Experimentally, CuF2 (P21/c) has an ordered moment of 0.75 μB (for Cu, at 1.9 K, by neutron diffraction, on a powder). With vdW-DF-cx, we obtain for monoclinic CuF2 (No. 14) a spin moment of copper of 0.60 Bohr magnetons.
Calculations on ZrCl3 (No. 193) with PBEsol yield a spin moment of zirconium of 0.00 Bohr magnetons.
Calculations on 1T-TiSe2 (P-3m1) with r2SCAN+rVV10, harmonic (remark: the same as without the splitting, since it is a metal in r²SCAN+rVV10) yield a highest zone-center phonon frequency with LO-TO splitting of 303 1/cm.
In experiments on BaFeSi4O10 (P4/ncc), the bulk modulus is 62 GPa (gillespite I (tetragonal), single crystal, isothermal, static compression). Calculations on gillespite (BaFeSi4O10) with vdW-DF3-opt2 yield a compression modulus of 86 GPa.
With r2SCAN0, we obtain for CaZn2N2 (No. 164) an E_form of -0.55 eV/atom.
With r2SCAN, we obtain for chalcopyrite ZnSnAs2 (I-42d) a crystal cohesive energy of 2.88 eV/atom.
Measurements on ErVO4 (I41/amd) find a bulk modulus of 134 GPa (single crystal, single-crystal XRD in helium). With r2SCAN, Reuss's bound at 300 K, we obtain for ErVO4 (No. 141) a compression modulus of 144 GPa.
Experimentally, Cd3As2 (I41/acd) has a formation enthalpy of -41.84 kJ/mol (298.15 K). Calculations on Cd3As2 (No. 142) with PBE+D3 yield an E_form of -0.03 eV/atom.
Experiment gives SrFe12O19 (P63/mmc) a saturation moment per atom of 0.644 μB (magnetoplumbite). With LDA, we obtain for SrFe12O19 (No. 194) a magnetic moment of 0.02 Bohr magnetons per atom.
Calculations on Na2Ti2Sb2O (I4/mmm) with RPBE yield a spin moment of titanium of 0.41 Bohr magnetons.
In experiments on Tl3TaS4 (I-43m), the volume is 28.20 Å³/atom (diffraction). With PBE, we obtain for Tl3TaS4 (No. 217) a volume per atom of 30.2 Å³/atom.
Experiment gives ScAg (Pm-3m) a formation enthalpy of -52.5 kJ/mol. With r2SCAN, we obtain for CsCl-type ScAg an E_form of -0.27 eV/atom.